{"formula": "As2O3", "sg": "Pnma", "xc": "r2SCAN+D4", "formation energy [eV/atom]": -1.06, "experimental value": "As2O3 (phase not stated): formation enthalpy -657 kJ/mol (298 K)"}
{"formula": "Cs7Fe2F11", "sg": "Cmmm", "case": "element: Fe", "xc": "PBEsol+U+V", "mean U by linear response [eV]": 6.55, "mean V to the ligands by linear response [eV]": 1.09, "d share of the valence-band top by PBEsol+U+V [%]": 75}
{"formula": "KZn2Sb2", "sg": "I4/mmm", "xc": "PBEsol with the coupling to phonons", "Sommerfeld coefficient γ [mJ/(mol K²)]": 3.47}
{"formula": "LuOF", "sg": "R-3m", "xc": "r2SCAN+rVV10", "density [g/cm³]": 9.49, "energy above competing phases [meV/atom]": 7, "cohesive energy [eV/atom]": 6.97}
{"formula": "RuNb4N3H2", "sg": "P-6m2", "xc": "r²SCAN", "shear modulus [GPa]": 195, "Young's modulus [GPa]": 481}
{"formula": "SrBr2", "sg": "P21/c", "xc": "r²SCAN", "volume [Å³/atom]": 34.4, "experimental value": "SrBr2 (P4/n): volume 32.22 Å³/atom (diffraction)"}
{"formula": "TaMnPt2Sn2", "sg": "P-4m2", "xc": "r²SCAN", "density [g/cm³]": 11.80, "energy above competing phases [meV/atom]": -20, "cohesive energy [eV/atom]": 5.41, "states at Fermi level [per eV per atom]": 0.24}
{"formula": "KCr2Cl5", "sg": "P4/mmm", "xc": "PBE", "largest atomic moment [μB]": 2.91, "magnetisation [T]": 0.00, "lead of parallel spins over the best other order [meV per magnetic atom]": -337.3}
{"formula": "SrYCuTe3", "sg": "Cmcm", "xc": "r2SCAN+rVV10", "magnetic moment [μB/atom]": 0.00}
{"formula": "Sr3Ga2P4", "sg": "Pnnm", "xc": "r²SCAN", "volume [Å³/atom]": 25.1}
{"formula": "NbCoBe4", "sg": "P6/mmm", "xc": "r²SCAN", "largest atomic moment [μB]": 0.65, "magnetisation [T]": 0.18, "size of the spin polarisation at Fermi level [%]": 5, "lead of parallel spins over the best other order [meV per magnetic atom]": 0.0}
{"formula": "NaScGe2O6", "sg": "C2/c", "xc": "r²SCAN", "density [g/cm³]": 4.13, "cohesive energy [eV/atom]": 5.42}